Calculated properties

We ran r2SCAN meta-GGA on La3Ga4 [R-3] and found that its cell volume per atom is 26 Å3/atom. When Ba2SrSeO6 [Fm-3m] is calculated with r2SCAN meta-GGA, the ρ_calc is 6.07 g/cm^3, the E_compound − E_competing phases is -46 meV atom⁻¹ and the E_coh is 4.86 eV atom⁻¹. As measured, SrZn2P2 (P-3m1) has an ionisation energy of 5 eV (powder, photoelectron yield spectroscopy). When the (10-11) surface of SrZn2P2 [P-3m1] is calculated with r²SCAN+D3, the semilocal ionization energy is 3.68 eV and the electron affinity at the semilocal level is 2.61 eV. When a neutral missing silicon atom in BeSiO3 [P2_1] is calculated with r²SCAN+rVV10, the vacancy-induced change in total magnetic moment is 0.00 μB. We ran HSE06 hybrid DFT on Zn27O26Se [F-43m] and found that its computed electronic band gap is 1.9 eV. We ran r2SCAN meta-GGA on the (110) surface of Sr24Hf5VO36 [P-1] and found that its specific surface energy is 0.8 J/m². We ran r²SCAN+rVV10 on GaAl3As4 [I-42m] and found that its bulk modulus B0 is 77 GPa. We ran DFT (PBEsol) on Hf15IrGe16 [Cm] and found that its cell volume per atom is 18 Å3/atom. When InSbSe [Pnma] is calculated with r²SCAN+rVV10, at 300 K, the electron DOS mass is 0.27 m_e and the density of states effective mass of holes mdh is 0.94 m_e. When the (111) facet of Co2MnGe [Fm-3m] is calculated with RPBE, the specific surface energy is 2.1 J/m². When the (210) facet of BaTaO3 [Pm-3m] is calculated with r2SCAN meta-GGA, the work function φ is 2.1 eV. When the (100) facet of GdCu4In [F-43m] is calculated with r2SCAN meta-GGA, the work function φ is 3.0 eV. When CoRu [Pmma] is calculated with r2SCAN meta-GGA, the formation energy is 0.2 eV atom⁻¹. We ran r2SCAN meta-GGA on Ba6CeO8 [Fm-3m] and found that its shear modulus G is 37 GPa and its Young's modulus is 96 GPa. When CaNi4B [P6/mmm] is calculated with r2SCAN meta-GGA, the formation energy is -0.3 eV atom⁻¹. We ran r²SCAN+rVV10 on BaB2S4 [Cc] and found that its shear modulus G is 20 GPa and its Young's modulus is 50 GPa.